DFT results

## GaMo4Se8 in R3m
r2SCAN results
volume per atom: 21 Å3/atom
observed: volume = 20.19 Å³/atom (45 K, diffraction)

## ScRh2Ga3 in Cmcm
r2SCAN results
volume per atom: 16 Å3/atom

## NpCa2LiO6 in R3
r2SCAN results
volume per atom: 13 Å3/atom

## Hf2Cs2O5 in C2/m
r2SCAN results
volume per atom: 20 Å3/atom

## PuNpS3 in Pnma
r2SCAN results
volume per atom: 23 Å3/atom

## PtMgGe2 in Cmcm
r2SCAN results
volume per atom: 17 Å3/atom

## CaNaRb2F6 in Fm-3m
r2SCAN results
volume per atom: 17 Å3/atom

## SnRbCsF4 in I4mm
r2SCAN+rVV10 results
volume per atom: 23 Å3/atom

## Rb3CaCe3S8 in R-3m
r2SCAN+rVV10 results
volume per atom: 30 Å3/atom

## V7Sb3O24 in P1
r2SCAN+U results
volume per atom: 16 Å3/atom

## Pd2Ni2Ti3As4 in Pm
r2SCAN results
volume per atom: 16 Å3/atom

## La2Au4GeBi in P-3m1
r2SCAN results
volume per atom: 24 Å3/atom

## Mn2Rb3Cl2F5 in I4/mmm
r2SCAN+U results
volume per atom: 19 Å3/atom

## FeRhPt2 in I4/mmm
r2SCAN results
volume per atom: 14 Å3/atom

## Ca2Rb3I2Cl5 in I4/mmm
r2SCAN+rVV10 results
volume per atom: 34 Å3/atom

## MnBeK2Cl6 in R32
r2SCAN+U+rVV10 results
volume per atom: 31 Å3/atom

## FrBePO4 in Pnma
r2SCAN results
volume per atom: 15 Å3/atom

## BiSr4P2 in I-42d
r2SCAN+rVV10 results
volume per atom: 31 Å3/atom

## Nb3Ra2FrO10 in P4/mmm
r2SCAN results
volume per atom: 16 Å3/atom

## Nb3Te5 in P1
r2SCAN+rVV10 results
volume per atom: 26 Å3/atom

## IrGe2 in C2/m
r2SCAN results
volume per atom: 16 Å3/atom

## Sc2NaKCl8 in P2/m
r2SCAN+rVV10 results
volume per atom: 26 Å3/atom

## Sn3AgBa3 in C2/m
r2SCAN results
volume per atom: 36 Å3/atom

## K6U2Mo4O21 in P-1
r2SCAN results
volume per atom: 18 Å3/atom
observed: volume = 18.02 Å³/atom (diffraction)

## Ga2Ni9Mn in P4/mmm
r2SCAN results
volume per atom: 11 Å3/atom

## C18H16FNO in P21
r2SCAN+rVV10 results
volume per atom: 9 Å3/atom

## Na5H7S4O18 in P-1
r2SCAN results
volume per atom: 11 Å3/atom

## EuKP4O12 in P21
r2SCAN results
volume per atom: 13 Å3/atom
observed: EuKP4O12 (P21/c): volume = 13.45 Å³/atom (296 K, diffraction)

## AuAsSe in P21/c
r2SCAN+rVV10 results
volume per atom: 24 Å3/atom

## VCe2Cs2Se6 in C2/m
r2SCAN+rVV10 results
volume per atom: 33 Å3/atom

## Bi2CaO4 in Imma
r2SCAN results
volume per atom: 17 Å3/atom

## UCdCaF8 in I-4m2
r2SCAN+U results
volume per atom: 15 Å3/atom